The neutral Pd vacancy (V_Pd) (4-fold site) in dipalladium silicide (space group Pnma) (24-atom cell, Pd-rich) was studied in GGA-PBE (remark: doubtful: it includes the strain energy of another functional's geometry), where its E_form equals 1.4 eV.
Within optB88-vdW, a P-on-C substitution (P_C) in Si4CGe3 (space group Amm2) (1 in 4) is found to have a density of states N(E) averaged over approximately EF ± 0.4 eV of 0.135 states/eV per atom.
Within r2SCAN+D3(BJ), a sheet of W2Mo3S3Se7 (space group Cm) (2 layers) (remark: doubtful) is found to have an EA of 4.2 eV.
Within optB86b-vdW, the (11-20) surface of SnCdTe2 (tin cadmium telluride) (space group R-3m) (8.9 Å film) (remark: doubtful: it includes the strain energy of another functional's geometry) is found to have a surface energy γ of 0.4 J/m2.
The neutral Y vacancy (V_Y) in YScInN3 (yttrium scandium indium nitride) (space group P3m1) (24-atom cell) was studied in GGA-PBE (remark: doubtful), where its net spin magnetisation per cell equals 0.204 μB and its max. atomic spin moment ms equals 0.054 μB.
Within LDA, the (100) surface of intermetallic Nb2W2Mo (space group C2/m) (19.4 Å film) is found to have a work function Φ of 3.9 eV.
The (11-20) surface of rhombohedral nickel(II) selenide (9.8 Å film) was studied in GGA-PBE, where its density of states N(E) averaged over approximately EF ± 0.2 eV equals 0.534 states/eV per atom.
The (010) surface of ordered AlAs0.75Sb0.25 (space group Cm) (8.3 Å film) was studied in HSE06@PBE, where its E_vac − E_VBM equals 5.6 eV.
The (001) surface of intermetallic MoRuNi (space group C2/m) (12.0 Å film) was studied in r²SCAN, where its density of states N(E) averaged over approximately EF ± 0.2 eV equals 1.031 states/eV per atom.
Within GGA-PBE, the (110) surface of Hf3TiC2N2 (space group P4mm) (4.5 Å film) is found to have an average nearest-neighbour interatomic distance of 2.154 Å, a z_max − z_min of the slab's atomic positions of 2.411 Å and a shortest interatomic distance of 2.062 Å.
Within GGA-PBE, intermetallic Li3YBi2 (space group P-3m1) (remark: doubtful) is found to have a density of states N(E) averaged over approximately EF ± 0.2 eV of 0.068 states/eV per atom.
Within PBE+D3(BJ), P substituting for S (next to 3 Mo) in WMoS4 (space group P-6m2) (25% P) is found to have a length of lattice vector a of 3.141 Å, a unit-cell edge length c of 11.91 Å, a mean dopant-site bond length (CN = 3) of 2.438 Å and a ΔV_atom/V_atom of -2.088 %.
Hf2TiGeO8 (space group Pmmm) was studied in GGA-PBE, where its mean clamped-ion dielectric constant equals 5.462 and its n∞ (orientational average) equals 2.337.
TaWMo2P4 (tantalum tungsten molybdenum phosphide) (space group Pmm2) was studied in TPSS, where its ΔHf equals -0.6 eV/atom.
Within r²SCAN, the (110) surface of strontium boride (space group Pm-3m) (5.9 Å film) is found to have a surface energy γ of 2.9 J/m2.
Within HSE06, the neutral S vacancy (V_S) (site 2 of 3) in ordered SnS1.5Se0.5 (space group Imm2) (24-atom cell) is found to have a calculated width of the largest electronic gap close to EF of 1.043 eV and a calculated energy of the lowest unoccupied state relative to the highest occupied state of 1.043 eV.
The (010) surface of ordered Zr0.5Ti0.5C (space group Pmmn) (4.8 Å film) was studied in LDA (remark: doubtful: it includes the strain energy of another functional's geometry), where its surface energy γ equals 3.3 J/m2.
Within GGA-PBEsol, intermetallic PdAuSn8 (space group C222) is found to have a mean atomic volume of 24 Å^3/atom.
The (110) surface of intermetallic TaWMo2 (space group Fm-3m) (6.7 Å film) was studied in GGA-PBE (remark: doubtful: it includes the strain energy of another functional's geometry), where its surface energy γ equals 3.1 J/m2.
Experiment gives SiO2 (amorphous, fused silica) a band gap of 8.9 eV. silicon dioxide (space group P6_322) was studied in PBEsol+D3, where its calculated width of the largest electronic gap close to EF equals 5.545 eV and its calculated energy of the lowest unoccupied state relative to the highest occupied state equals 5.545 eV.
Within r²SCAN, Si2CSn (space group Cm) is found to have a mean nearest-neighbour (NN) distance of carbon for a coordination number of 4 of 2.115 Å.
Within GGA-PBEsol, In2Ga4AsSb5 (space group Pm) is found to have a length of lattice vector a of 7.557 Å, a lattice parameter b of 4.367 Å and a unit-cell edge length c of 10.73 Å.
Measurements on Mg0.5Zn0.5O (alloy, P63mc) find a band gap of 4.5 eV (film). The (11-20) surface of ordered Mg0.5Zn0.5O (space group P3m1) (9.8 Å film) was studied in HSE06, where its calculated direct gap Eg,dir equals 3.770 eV.
The (110) surface of Ni2AgSn (space group Fm-3m) (6.5 Å film) was studied in BLYP, where its density of states N(E) averaged over approximately EF ± 0.2 eV equals 0.736 states/eV per atom.